Simulation summary

Br5NiTl2 in #107; PBEsol; largest spin moment on one atom: 0.643 μB
CrO2V in #166; PBEsol+SOC (remark: not the ground state); density of states within about 0.2 eV of the Fermi level: 0.733 states/eV per atom; largest spin moment on one atom: 2.515 μB; largest orbital moment on one atom, in size: 0.018 μB
InGa2PSb2 in P3m1; HSE06; density of states within about 0.2 eV of the Fermi level: 0.048 states/eV per atom
Ag3Al6AuSr2 in #187; HSE06; formation energy: -0.4 eV per atom
CaMgSe2 in #12; LDA (remark: doubtful: the cell and its end members may not have kept one structure); energy of mixing from MgSe and CaSe in the P63mc structure: 27.57 meV/atom
Hf2ZrGa3 in Cmmm, +2.25% biaxial strain in the (001) plane, other dimensions held; MACE-MPA-0 (machine-learned potential); lowest optical phonon at the zone centre (negative if imaginary): 74.67 cm⁻¹
GeSi in #164; GFN1-xTB (tight binding); volume: 23 Å³ per atom
PbSeSnTe in #38, +2% (010) biaxial strain; LDA; energy relative to the unstrained cell: 4.263 meV/atom; mean in-plane stress, positive in tension: 1.116 GPa
ClI2K3 in #164; r2SCAN; formation energy: -1.9 eV per atom
Co2EuP2 in #139; LDA (VWN); net magnetic moment: 1.6 μB per atom
chalcopyrite CuGaTe2 in I-42d; HISS+SOC; calculated smallest direct gap: 1.551 eV [lab value: band gap = 1.24 eV (at about 300 K)]
Al2Co3W in #123, +0.75% (001) biaxial strain; PBEsol; density of states within about 0.2 eV of the Fermi level: 0.476 states/eV per atom; energy relative to the unstrained cell: 1.696 meV/atom; mean in-plane stress, positive in tension: 2.970 GPa
AuAl3P4 in P3m1; rSCAN (remark: doubtful: it includes the strain energy of another functional's geometry); formation energy: -0.4 eV per atom
BaBi2Mg2O8 in #148; HSE06; calculated smallest direct gap: 2.435 eV
C6Si5Sn in #156; r2SCAN; mean electron effective mass: 0.46 electron masses
AgAuAl2S4 in I-4; PBEsol; volume: 21 Å³ per atom
Cs3Rb5S4 in #6; PBEsol; lowest optical phonon at the zone centre (negative if imaginary): 27.37 cm⁻¹; mean electronic relative permittivity: 3.848; long-wavelength refractive index (mean over directions): 1.962
Ca2CdO6W in #146; HSE06; bulk modulus: 111 GPa
AlInLaSr in #99; r2SCAN; resistivity times mean free path, ρλ (along c): 15.74 10⁻¹⁶ Ω m²
Bi2CdSr2 in #36; PBEsol (remark: without LO-TO splitting); highest zone-center phonon frequency: 146 cm⁻¹
Be2F5Rb in #5; PBEsol; lowest optical phonon at the zone centre (negative if imaginary): 47.24 cm⁻¹; mean electronic relative permittivity: 1.883; long-wavelength refractive index (mean over directions): 1.372 [lab value: Be2F5Rb (phase not stated): refractive index = 1.332 (mean index)]
Ga3NP2 in #44; MS-PBEl; volume: 17 Å³ per atom
WMo2Pt in P42/mmc; PBEsol; lowest optical phonon at the zone centre (negative if imaginary): 89.14 cm⁻¹
GaInN2 in #115, biaxially strained by +2% in the (100) plane, cell otherwise fixed; optB88-vdW; calculated smallest direct gap: 0.165 eV [lab value: In0.5Ga0.5N (alloy, wurtzite, P63mc): band gap = 1.75 eV (film, 295 K, optical absorption)]
Al2GaIn5N8 in #8; PBEsol; volume: 14 Å³ per atom
Cd3Hg2S8Zn3 in #156, -1% (0001) biaxial strain; HSE06 (remark: without LO-TO splitting); highest zone-center phonon frequency: 337 cm⁻¹
BiSbZr2 in #160, uniaxially strained by -1.5% along [0001]; PET-MAD-S 1.6 (machine-learned potential) (remark: without LO-TO splitting); highest zone-center phonon frequency: 209 cm⁻¹
S8SnTa2V in #25; PBEsol+DMFT; calculated band gap: 0.0 eV
Ir2ZnZr in I4/mmm; PET-OMat-S (machine-learned potential); highest zone-centre vibration of the computed cell: 229.8 cm⁻¹
Fe2NiPb in F-43m; PBEsol+DMFT; largest lasting moment of a d shell in the paramagnet: 2.592 μB; largest instantaneous moment of a d shell: 2.767 μB
YTaO4 in Cmc21, on the lattice of LaTaO4; HSE06; calculated smallest direct gap: 5.298 eV [lab value: unstrained YTaO4 (C2/c): band gap = 5.0 eV (transmittance)]
Au3Tl2InO6 in C2/m; r2SCAN; density: 10.62 g/cm³; mean distance to the nearest neighbour: 2.086 Å; lattice constant a: 5.927 Å; lattice constant b: 10.27 Å; lattice constant c: 6.531 Å; β of the conventional cell: 107.7 °